{"formula": "ordered Cd0.25Hg0.75S", "sg": "R3m", "xc": "r²SCAN", "remark": "doubtful: the gap is so narrow that the bands may be crossed or inverted", "calculated direct gap Eg,dir [eV]": 0.098}
{"formula": "Si2H7NS", "sg": "Cc", "xc": "HSE06", "effective mass of electrons [m_0]": 0.68}
{"formula": "ordered Sn4BiAs0.5P1.5", "sg": "Pm", "xc": "LDA", "electronic density of states near the Fermi level (within about 0.4 eV) [states/eV per atom]": 0.376}
{"formula": "ordered GeSe0.5Te0.5", "sg": "Pmn21", "case": "ε_biax = -1.2% in the (010) plane", "xc": "r2SCAN+rVV10", "remark": "doubtful: the gap is so narrow that the bands may be inverted", "effective mass of electrons [m_0]": 0.36}
{"formula": "C12H10CuN12", "sg": "P-1", "case": "ε_biax = +1.5% in the (001) plane", "measured": "unstrained C12H10CuN12 (P-1): volume 10.92 Å³/atom (293 K, diffraction)", "xc": "PET-OMat-S+D3(BJ) (machine-learned potential)", "volume [A^3/atom]": 11.1}
{"formula": "Cd5SrSe6", "sg": "C2/m", "xc": "PET-OMat-S (machine-learned potential)", "volume [A^3/atom]": 25.1}
{"formula": "BiNaS2", "sg": "R-3m", "case": "initial structure: R-3m", "xc": "GGA-PBEsol", "unit-cell parameter a [Å]": 4.013, "c-axis length [Å]": 20.16, "density ρ [g/cm³]": 5.244, "mean nearest-neighbour distance [Å]": 2.841, "shortest Bi–X distance (X any atom) [Å]": 2.819}
{"formula": "NaLi2AcP2", "sg": "P-3m1", "case": "-1.6% uniaxial strain along [0001]", "xc": "PET-OMat-S (machine-learned potential)", "volume [A^3/atom]": 20.1}